Calculated properties

ordered Si₀.₅Ge₀.₅ (P-6m2, no. 187), +1% (0001) biaxial strain
functional: HSE06
volume: 21.7 Å³/atom

In3GaAlN5 (R3m)
functional: PBEsol
volume: 13.6 Å³/atom

AlGaS₃ (Cc, no. 9), ε_[001] = +1%, uniaxial
functional: PBEsol
volume: 21.4 Å³/atom

Al₃Ir (Pm-3n, no. 223)
functional: SevenNet-0 (machine-learned potential)
volume: 14.6 Å³/atom

ScOCl (Pmmn, no. 59)
functional: r2SCAN+rVV10
volume: 18.4 Å³/atom

AlCuNiTi (F-43m, no. 216)
functional: LDA
volume: 12.4 Å³/atom

Au₂Y₂Te (P-6m2, no. 187)
functional: r2SCAN
volume: 26.7 Å³/atom

Sc2InAlN4 (Pm), +0.5% biaxial strain in the (010) plane
functional: PBEsol
volume: 13.4 Å³/atom

zinc blende MnN
functional: SOGGA
volume: 9.2 Å³/atom

Zr₂N (R-3m, no. 166)
functional: r2SCAN
volume: 16.4 Å³/atom

PtRhW (Imm2, no. 44)
functional: AM05
volume: 14.5 Å³/atom

MoTiS₄ (Pm, no. 6)
functional: rVV10
volume: 18.8 Å³/atom

ScRuPtSn (I-4m2)
functional: OFR2
volume: 16.6 Å³/atom

ordered Sc₀.₆₂₅Al₀.₃₇₅N (Pmmm, no. 47)
functional: r2SCAN
volume: 10.3 Å³/atom

BiLa₂O₃ (C2/m, no. 12)
functional: PBEsol
volume: 22.3 Å³/atom

ScIn2YN4 (C2/m)
functional: MS0
volume: 12.9 Å³/atom

Mo3Au2 (I4/mmm)
functional: PET-OMAD-S (machine-learned potential)
volume: 15.9 Å³/atom

Hf2Ge (I4/mcm), +4.5% uniaxial strain along [100]
functional: MS0
volume: 19.2 Å³/atom

Ga₃MgBa (I-4m2, no. 119)
functional: MACE-MPA-0 (machine-learned potential)
volume: 24.4 Å³/atom

Sc2Al3Ge (R-3m)
functional: LDA
volume: 16.7 Å³/atom

chalcopyrite CuInS2 (I-42d), +1.5% biaxial strain in the (001) plane
functional: PET-MAD-S 1.6 (machine-learned potential)
volume: 21.4 Å³/atom
experiment: unstrained CuInS2 (I-42d): volume 21.04 Å³/atom (diffraction)

Sr₂OTe (P4/nmm, no. 129)
functional: r2SCAN
volume: 27.4 Å³/atom

Ti3Pt4 (I4/mmm)
functional: MEAM (force field)
volume: 15.8 Å³/atom

Al₂O₃ (R-3, no. 148)
functional: PBEsol
volume: 9.0 Å³/atom
experiment: Al2O3 (R-3c): volume 8.50 Å³/atom (diffraction)